Bi$_{4}$GeTe$_{7}$ (P$\bar{3}$m1) | r²SCAN+rVV10 (remark: without spin-orbit coupling) | calculated VBM–CBM gap 0.8 eV; vs lab value: band gap 0.21 eV (powder, temperature dependence of resistivity in the intrinsic region)
Ag2InGaTe4 (I-4) | r²SCAN | calculated VBM–CBM gap 0.7 eV; vs lab value: AgGa0.5In0.5Te2 (alloy, I-42d): band gap 1.14 eV (film, optical absorption)
Ba$_{6}$Ca$_{2}$Ru$_{3}$TaO$_{18}$ (P3m1) | HSE | calculated VBM–CBM gap 2.5 eV
Gd$_{12}$Ta$_{3}$AsO$_{28}$ (C2/m) | HSE | calculated VBM–CBM gap 5.1 eV
AgZn$_{2}$AlSe$_{4}$ (I$\bar{4}$2m) | HSE | calculated VBM–CBM gap 2.2 eV
BaCa$_{2}$O$_{3}$ (P$\bar{3}$m1) | r²SCAN | calculated VBM–CBM gap 2.9 eV
MgB$_{2}$C$_{2}$ (Ibam), no spin | HSE | calculated VBM–CBM gap 1.3 eV
ilmenite-type MgSnO$_{3}$ (R$\bar{3}$) | HSE | calculated VBM–CBM gap 4.6 eV; vs lab value: MgSnO3 (phase not stated): optical gap 3.38 eV (film, direct allowed, spray-deposited from 1:1 Mg:Sn solution, annealed at 500 C, Tauc plot)
Ho(OH)2Br (P21/m) | HSE06+D3 (remark: 4f levels left out) | calculated VBM–CBM gap 5.2 eV
Ag$_{4}$Zn$_{7}$In$_{4}$SnTe$_{16}$ (I$\bar{4}$) | HSEsol | calculated VBM–CBM gap 0.3 eV
AuInI$_{4}$ (I$\bar{4}$) | HSE | calculated VBM–CBM gap 2.4 eV
K$_{3}$AuGe$_{4}$ (Pmmn) | HSE | calculated VBM–CBM gap 1.2 eV
Mg2SnN (P63/mmc) | r²SCAN | calculated VBM–CBM gap 0.0 eV
Ca$_{16}$CN$_{8}$F$_{7}$ (P$\bar{1}$) | HSE | calculated VBM–CBM gap 1.4 eV
BiTeSe (C2/m) | HSE | calculated VBM–CBM gap 0.8 eV
Ca$_{2}$CdP$_{2}$ (Cmc2$_{1}$) | HSE06+D3 | calculated VBM–CBM gap 1.9 eV; vs lab value: optical gap 1.98 eV (at an unstated temperature, by optical measurements)
LiBiMgO$_{4}$ (Imma) | HSE | calculated VBM–CBM gap 2.3 eV
ordered CdSe$_{0.25}$S$_{0.75}$ (Pmn2$_{1}$) | HSE | calculated VBM–CBM gap 2.0 eV
Fe$_{4}$Al$_{3}$ (R$\bar{3}$m), no spin | r²SCAN | calculated VBM–CBM gap 0.0 eV
glaserite-type K$_{3}$YV$_{2}$O$_{8}$ | HSE | calculated VBM–CBM gap 5.0 eV
Sr$_{8}$Bi$_{5}$Cl (I$\bar{4}$) | r²SCAN+rVV10 | calculated VBM–CBM gap 0.8 eV
ZnIn$_{2}$TeS$_{3}$ (P2/m) | HSE | calculated VBM–CBM gap 1.6 eV
Ba$_{2}$InI (Cmcm) | HSE | calculated VBM–CBM gap 0.0 eV
Sc17CrIr6O36 (P1) | HSE | calculated VBM–CBM gap 3.3 eV